DFT-PBEsol gives TiVSi2 (space group Immm, orthorhombic) a volume of 13.4 Å³/atom.

MS2 gives GeSi5C5Sn (space group R3) (-1% biaxial strain in the (0001) plane) a calculated band gap of 2.07 eV.

MACE-MPA-0 (machine-learned potential) predicts that InGaNAs (space group Pmm2) (remark: doubtful: it relaxed to a cell whose proportions differ from the given one's by over 8%) has a lowest optical phonon at the zone centre (negative if imaginary) of 75.58 cm⁻¹.

BLYP gives B2 NiSi (space group Pm-3m, cubic) a density of states within about 0.2 eV of the Fermi level of 0.391 states/eV per atom, a mean Fermi velocity of 6.537 10⁵ m/s and an energy relative to the P213 structure of 133.1 meV/atom.

DFT (LDA) gives ilmenite MgTiO3 (remark: doubtful: it includes the strain energy of another functional's geometry) an energy relative to the I4/mcm structure of -218.2 meV/atom.

DFT-PBEsol predicts that NbV (space group Cmmm, orthorhombic) (-2.4% biaxial strain in the (010) plane) (remark: doubtful: the smearing may have much effect on the result) has an energy relative to the unstrained cell of 11.72 meV/atom.

PBE+D3 predicts that SnZnO2 (space group P4mm, tetragonal) (remark: doubtful) has a hole mass (harmonic mean over directions) of 1.825 m_e.

PET-MAD-S 1.6 (machine-learned potential) gives SnSi3O8 (space group Pmm2) (+2% uniaxial strain along [001], other dimensions held) an energy relative to the unstrained cell of 6.643 meV/atom and a uniaxial stress, positive in tension of 11.81 GPa.

DFT-PBEsol gives Fe2CoNi2 (space group R-3m, rhombohedral) a density of states within about 0.2 eV of the Fermi level of 1.146 states/eV per atom, a spin polarisation near the Fermi level of -52.79 % and a largest spin moment on one atom of 2.388 μB.

DFT-PBEsol predicts that MnFe2Ni9 (space group P4/mmm, tetragonal) (-1% biaxial strain in the (001) plane) has a density of states within about 0.4 eV of the Fermi level of 0.851 states/eV per atom, a spin polarisation near the Fermi level of -33.31 %, a largest spin moment on one atom of 3.188 μB, an energy relative to the unstrained cell of 1.871 meV/atom and a mean in-plane stress, positive in tension of -2.925 GPa.

GW (G0W0@PBE) predicts that Hf3TiO8 (space group P-4m2) (at 16 GPa) has a calculated band gap of 4.05 eV.

PET-OMAD-S (machine-learned potential) gives Ni2InBi (space group Pmn21, orthorhombic) (+1.5% biaxial strain in the (010) plane) a volume of 17.1 Å³/atom.

DFT-PBEsol predicts that Na2ZrMoO6 (space group R3, rhombohedral) has a density of 4.512 g/cm³, a mean distance to the nearest neighbour of 2.018 Å, a lattice constant a of 5.525 Å, a lattice constant c of 13.74 Å and a mean distance from the Zr site to its 3 nearest neighbours of 2.007 Å.

DFT-PBE predicts that HfTi4Cr2N7 (space group R3m) (remark: doubtful) has a largest spin moment on one atom of 2.094 μB.

DFT-PBEsol gives NiAs-type CrSb (spins alternating (0001) planes) a density of states within about 0.4 eV of the Fermi level of 0.418 states/eV per atom and a largest spin moment on one atom of 2.759 μB. In the lab, CrSb (B8_1 (NiAs type), P63/mmc) shows an ordered moment of 2.7 μB (for Cr, given as 2S, below Neel point, neutron diffraction).

LAK gives InGa (space group Aem2, orthorhombic) (+2.4% uniaxial strain along [001]) a density of states within about 0.2 eV of the Fermi level of 0.189 states/eV per atom.

PET-OMat-S (machine-learned potential) gives Co4Ni4Si3Ge (space group Pm, monoclinic) (remark: without LO-TO splitting) a highest zone-center phonon of 392 cm-1.

optB88-vdW gives ZnSn3O4 (space group P4mm, tetragonal) (at 6 GPa) a volume of 16.0 Å³/atom.

PET-OMat-S (machine-learned potential) gives YGa2AlP4 (space group Cm) (at 1.5 GPa) a volume of 22.9 Å³/atom.

DFT-PBEsol gives Ag2O3 (space group Fdd2) (-1.5% uniaxial strain along [001]) a hole mass (harmonic mean over directions) of 2.742 m_e, an energy relative to the unstrained cell of 0.394 meV/atom and a uniaxial stress, positive in tension of -0.567 GPa.

DFT-PBEsol gives Ga3BSb4 (space group R3m, rhombohedral) a density of states within about 0.2 eV of the Fermi level of 0.043 states/eV per atom.

DFT (r2SCAN) predicts that Sr2MnOF6 (space group Cc) has a calculated gap between filled and empty bands at the mesh's k-points, which can be wider than the band gap (0 if under 0.1 eV) of 1.15 eV.

DFT (r2SCAN) gives cubic La2O3 (space group Ia-3, cubic) (+2.4% biaxial strain in the (111) plane, other dimensions held) a static dielectric constant of 20.4. In experiments on La2O3 (Ia-3), the static permittivity is 16 (film, 9 nm, MOS capacitance at room temperature).

PET-OMat-S (machine-learned potential) gives K2RuCl3Br3 (space group R3m) (+3% biaxial strain in the (0001) plane) a volume of 31.3 Å³/atom.